RbTbSe2 [R-3m]
functional: HSE06+D3
remark: 4f levels left out
calculated band gap: 2.59 eV

GdB6 [Pm-3m]
functional: LDA
lattice parameter along the a axis: 4.052 angstrom
experimental value: a = 4.107 Å

xenotime-type LuPO4
functional: RPBE
volume: 12.2 Å³/atom
experimental value: volume 11.44 Å³/atom (298 K, diffraction)

rhombohedral CrF3 [R-3c]
functional: r2SCAN+rVV10
lattice parameter along the a axis: 4.853 angstrom
unit cell dimension c: 13.271 angstrom
experimental value: a = 4.98, c = 13.22 Å (trigonal)

corundum-type Cr2O3
functional: LDA
volume: 8.9 Å³/atom
experimental value: volume 9.64 Å³/atom (diffraction)

tetragonal RhSn2 [I4/mcm]
functional: MACE-MPA-0 (a learned potential that was trained on PBE), at its own relaxed structure and not DFT's
formation energy: -0.42 eV atom⁻¹

A15 Cr3Ga
functional: MS2
remark: in its own antiferromagnetic order
magnetization M: 0.00 μB/atom

orthorhombic Sr(OH)2 [Pnma]
functional: HSEsol
lattice parameter along the a axis: 9.761 angstrom
length of lattice vector b: 3.874 angstrom
unit cell dimension c: 5.939 angstrom

cubic NaClO3
functional: vdW-DF3-opt2
volume: 13.9 Å³/atom
experimental value: volume 14.18 Å³/atom (diffraction)

monoclinic NiP2 [C2/c]
functional: optB86b-vdW
formation energy: -0.39 eV atom⁻¹
experimental value: formation enthalpy -129.3 kJ/mol (298 K, relative to white phosphorus)

full-Heusler Ni2ZrSn
functional: revPBE+D3
lattice parameter along the a axis: 6.211 angstrom
experimental value: a = 6.266 Å (diffraction)

YNi2B2C [I4/mmm]
functional: revPBE
longitudinal sound speed: 6.73 km s⁻¹
transverse elastic wave velocity: 3.48 km s⁻¹
TD: 516 K
experimental value: Debye temperature 525 K (body-centred tetragonal borocarbide, single crystal, from elastic constants, resonant ultrasound spectroscopy)

SmCrO3 [Pnma]
functional: r2SCAN+U
volume: 11.3 Å³/atom
experimental value: SmCrO3 (Pm-3m): volume 11.50 Å³/atom (diffraction)

Cu2O(SO4) [C2/m]
functional: PET-OMATPES (a learned potential that was trained on r2SCAN), at its own relaxed structure and not DFT's
volume: 11.8 Å³/atom
experimental value: volume 11.94 Å³/atom (diffraction)

alpha-BiB3O6 [C2]
functional: BLYP
remark: it relaxed far from the starting structure
high-frequency dielectric constant: 3.26
experimental value: electronic permittivity 2.9 (monoclinic, single crystal, along b, 300 K, polarized IR reflectivity)

rock-salt MgS [Fm-3m]
functional: GGA-PBEsol
isotropic modulus of rigidity: 54.8 GPa
effective isotropic Young modulus Y: 133 GPa
orientation-averaged Poisson's ratio: 0.216
second-order elastic constant C11: 153 GPa
second-order elastic constant C12: 40.9 GPa
second-order elastic constant C13: 40.9 GPa

triclinic Pb2V2O5(SeO3)2 [P-1]
functional: SCAN
volume: 14.0 Å³/atom
experimental value: volume 14.04 Å³/atom (293 K, diffraction)

FeSi-type CrSi
functional: optB86b-vdW
volume: 12.0 Å³/atom
experimental value: volume 12.33 Å³/atom (diffraction)

A15 Mo3Al [Pm-3n]
functional: SCAN
lattice parameter along the a axis: 4.933 angstrom
experimental value: a = 4.95 Å (A15)

2-MnP4, on the r2SCAN structure
functional: TASK
calculated band gap: 0.70 eV
experimental value: MnP4 (monoclinic 8-layer (8L), C2/c): band gap 0.28 eV (single crystal, thermal gap, twice the resistivity activation energy, resistivity vs temperature)

chalcopyrite CdSnAs2 [I-42d]
functional: LDA
lattice parameter along the a axis: 6.038 angstrom
unit cell dimension c: 11.890 angstrom
experimental value: a = 6.084, c = 11.916 Å (chalcopyrite)

TiCoSn [F-43m]
functional: vdW-DF2
lattice parameter along the a axis: 6.087 angstrom
experimental value: a = 5.997 Å (diffraction)

trigonal Te
functional: HSE06
calculated band gap: 1.01 eV
experimental value: band gap 0.33 eV (298 K)

3C-SiC [F-43m]
functional: LDA
volume: 10.1 Å³/atom
experimental value: volume 10.35 Å³/atom (diffraction)

tetragonal Fe2As [P4/nmm]
functional: optB88-vdW
remark: in its own antiferromagnetic order
magnetization M: 0.00 μB/atom

NaFeO2 [Pna21]
functional: vdW-DF2
formation energy: -1.85 eV atom⁻¹
experimental value: formation enthalpy -698.3 kJ/mol (orthorhombic, 298 K)

monazite NdPO4
functional: revPBE+D3
remark: 4f levels left out
calculated band gap: 5.80 eV

orthorhombic NaBaP3O9 [P2_12_12_1]
functional: HSE06
calculated direct band gap: 7.38 eV

portlandite Ca(OH)2
functional: vdW-DF-cx
isotropic modulus of rigidity: 22.8 GPa
effective isotropic Young modulus Y: 56.9 GPa
orientation-averaged Poisson's ratio: 0.247
second-order elastic constant C11: 106 GPa
second-order elastic constant C12: 33.0 GPa
second-order elastic constant C13: 12.1 GPa
experimental value: shear modulus 21.2 GPa (single crystal, Brillouin scattering), Young's modulus 52.2 GPa (single crystal, Brillouin scattering), Poisson's ratio 0.23 (single crystal, Brillouin scattering), C11 99.28 GPa (portlandite), C12 36.18 GPa (portlandite), C13 8.4 GPa (portlandite, single crystal, Brillouin spectroscopy)

α-Li2IrO3
functional: SCAN
lattice parameter along the a axis: 5.040 angstrom
length of lattice vector b: 8.864 angstrom
unit cell dimension c: 5.080 angstrom
lattice parameter β: 108.98 degrees
experimental value: a = 5.175, b = 8.936, c = 5.119 Å (single crystal, 295 K, single-crystal X-ray diffraction, on the paper's own axes)

orthorhombic PtSi
functional: r²SCAN
volume: 15.1 Å³/atom
experimental value: volume 14.95 Å³/atom (diffraction)

D-type Er2S3
functional: revTPSS
volume: 23.0 Å³/atom
experimental value: volume 22.95 Å³/atom (diffraction)